DFT results

According to DFT (r2SCAN), ordered LiTa$_{0.5}$Nb$_{0.5}$O$_3$ (C2, no. 5) ((100) in-plane biaxial strain of -1%) has a cell parameter a of 5.067 angstrom, a lattice parameter b of 9.532 angstrom, a lattice parameter c of 4.989 angstrom, a mass density of 5.428 g/cm³, an average nearest-neighbor distance ⟨d$_{NN}$⟩ of 1.984 angstrom and a smallest first-neighbour distance of lithium of 2.058 angstrom.
According to DFT (LDA), ScIn2GaO6 (R3) has a wavenumber of the lowest-lying optical phonon at the Brillouin zone centre (negative if imaginary) of 146.2 cm^-1.
At the PET-OMat-S (machine-learned potential) level, zinc-blende indium bismuthide ((110) in-plane biaxial strain of +2%) shows a cell volume per atom of 41 Å3/atom. Experiment gives unstrained InBi (P4/nmm) a volume of 29.88 Å³/atom (diffraction).
At the DFT-PBE level, a sheet of MoS2 shows a wavenumber of the lowest-lying optical phonon at the Brillouin zone centre (negative if imaginary) of 276.7 cm^-1.
At the DFT (r2SCAN) level, LuYSi$_2$O$_7$ (C2, no. 5) shows an electron band mass of 0.51 m₀.
According to DFT-PBE, MoFeB2 (Pmc21) (remark: doubtful: it includes the strain energy of another functional's geometry) has an enthalpy of formation of -0.4 eV per atom.
At the DFT-PBE level, a 2D sheet of ordered WSe$_{1.5}$S$_{0.5}$ (uniaxial strain ε$_{xx}$ = +2%, x ∥ shortest lattice vector) shows an in-plane transverse strain of -0.409 %.
At the r2SCAN+D3(BJ) level, WMoS2Se2 (P-3m1) (+0.5% uniaxial strain along [1-100]) shows a directional harmonic mean hole mass ⟨1/m$_h$*⟩⁻¹ of 1.075 m₀, an E$_{strained}$ − E$_{unstrained}$ of 0.276 meV per atom and an applied uniaxial stress (σ > 0 for tension) of 1.016 GPa.
At the DFT-PBE level, Ti$_5$Mn$_2$C$_3$ (titanium manganese carbide) (R-3m, no. 166) shows a cell parameter a of 3.025 angstrom and a lattice parameter c of 48.09 angstrom.
According to PET-OMat-S (machine-learned potential), bcc barium metal has an arithmetic mean of the Voigt and Reuss shear moduli of 3.98 GPa, an E$_{VRH}$ of 10.34 GPa, a c$_{11}$ of 10.00 GPa, a c$_{12}$ of 7.90 GPa, a c$_{44}$ of 8.85 GPa and a Poisson's ratio from the Hill-averaged bulk and shear moduli of 0.299. In experiments on it, the shear modulus is 4.86 GPa, the Young's modulus is 12.4 GPa (BCC, 298 K), the C11 is 12.6 GPa (single crystal), the C12 is 8 GPa (single crystal), the C44 is 9.5 GPa (300 K, inelastic neutron scattering) and the Poisson's ratio is 0.276 (bcc (A2)).
According to PBE+U, Sn$_2$VMn$_3$O$_8$ (tin vanadium manganese oxide) (C2/m, no. 12) has a cell parameter a of 20.55 angstrom, a lattice parameter b of 6.609 angstrom, a lattice parameter c of 5.480 angstrom and an angle between the a and c axes of the conventional cell of 100.8 deg.
At the PET-MAD-S 1.6 (machine-learned potential) level, TaWGe$_2$Si$_2$ (P4mm, no. 99) shows an enthalpy of formation of -0.1 eV per atom.
According to PBE+U, GdMn$_2$F$_8$ (gadolinium manganese fluoride) (I-42m, no. 121) has an enthalpy of formation of -3.4 eV per atom.
According to Stillinger-Weber (force field), Cd4Zn2SSe5 (P3m1) has an arithmetic mean of the Voigt and Reuss shear moduli of 31.71 GPa, an E$_{VRH}$ of 80.73 GPa, a c$_{11}$ of 110.8 GPa, a c$_{12}$ of 40.28 GPa, a c$_{13}$ of 33.12 GPa and a c$_{33}$ of 99.96 GPa.
At the DFT-PBEsol level, cesium magnesium tribromide (P6$_3$/mmc, no. 194) (lattice parameters set to CsCdBr$_3$ values) shows a wavenumber of the lowest-lying optical phonon at the Brillouin zone centre (negative if imaginary) of 11.53 cm^-1, an average high-frequency dielectric constant of 3.101, a directionally averaged long-wavelength refractive index of 1.761 and a refractive index difference n$_e$ − n$_o$ of 0.020.
At the DFT-PBEsol level, ordered Hf$_{0.25}$Ti$_{0.75}$O$_2$ (Cm, no. 8) (+2.4% biaxial strain parallel to (010), zero out-of-plane strain) shows a calculated lowest direct bandgap of 2.922 eV.
According to r2SCAN+D3(BJ), BaLuO2I (Cmcm) has an electron band mass of 0.40 m₀.
At the DFT (r2SCAN) level, SrZrNi$_4$P$_4$ (strontium zirconium nickel phosphide) (C2/m, no. 12) ((100) in-plane biaxial strain of -1%) shows a N(E) within ~0.2 eV of E$_F$ of 0.301 states/eV per atom.
According to DFT-PBEsol, ordered Mg$_{0.5}$Cd$_{0.5}$Se$_{0.25}$Te$_{0.75}$ (Fmm2, no. 42) ((001) in-plane biaxial strain of +0.8%) (remark: without LO-TO splitting) has a highest optical phonon frequency at Γ of 268 cm^-1.
At the PET-OMAD-S (machine-learned potential) level, SbAlPAs (P3m1, no. 156) shows an enthalpy of formation of 0.0 eV per atom.
At the SevenNet-l3i5 (machine-learned potential) level, TiCrO$_3$ (titanium chromium oxide) (R32, no. 155) ((0001) in-plane biaxial strain of +2%) shows a cell volume per atom of 11 Å3/atom.
According to DFT-PBEsol, Ga$_2$ZnGeO$_6$ (I4/m, no. 87) (remark: doubtful) has an electron band mass of 0.99 m₀.
According to DFT-PBEsol, CrLiSSe (Cm, no. 8) has an enthalpy of formation of -0.9 eV per atom.
At the DFT (r2SCAN) level, rock-salt tin monotelluride shows a cell volume per atom of 32 Å3/atom. In experiments on it, the volume is 31.55 Å³/atom (diffraction).
According to DFT-PBE, LiH (Fm-3m) (+1% biaxial strain in the (001) plane) has an average high-frequency dielectric constant of 4.396, a directionally averaged long-wavelength refractive index of 2.097 and a refractive index difference n$_e$ − n$_o$ of -0.022. When unstrained LiH (Fm-3m) is measured, the electronic permittivity is 3.61 and the refractive index is 1.9 (prism indices at 436-589 nm extrapolated to infinite wavelength).
At the hybrid DFT (HSE06) level, Zr3TiO8 (Amm2) shows a calculated band gap E$_g$ of 4.4 eV.
According to DFT (r2SCAN), a 2D sheet of ordered W$_{0.5}$Mo$_{0.5}$Se$_2$ (ε$_{biax}$ = +1% in plane) has an average nearest-neighbor distance ⟨d$_{NN}$⟩ of 2.538 angstrom, a z$_{max}$ − z$_{min}$ of the atomic positions of 3.297 angstrom, a smallest first-neighbour distance of selenium of 2.535 angstrom and a distance from selenium to the furthest atom in its first coordination sphere of 2.547 angstrom.
According to PBE+D3(BJ), ordered In$_{0.75}$Ga$_{0.25}$Se$_{0.75}$S$_{0.25}$ (P3m1, no. 156) has an electron band mass of 0.09 m₀.
According to DFT-PBEsol, Ta2WC3 (C2/m) has a cell volume per atom of 11 Å3/atom.
At the EAM (force field) level, intermetallic CoCu$_2$Al$_3$ (P4/mmm, no. 123) (remark: doubtful: it relaxed to a cell whose proportions differ from the given one's by over 8%) shows a wavenumber of the lowest-lying optical phonon at the Brillouin zone centre (negative if imaginary) of 104.2 cm^-1.
According to DFT-PBE, ordered Sn$_{0.5}$Si$_{0.5}$O$_2$ (Cmmm, no. 65) ((100) in-plane biaxial strain of -4.5%) has a cell volume per atom of 10 Å3/atom.
At the RPBE level, cubic CsPbCl3 (Pm-3m) shows a calculated lowest direct bandgap of 2.541 eV.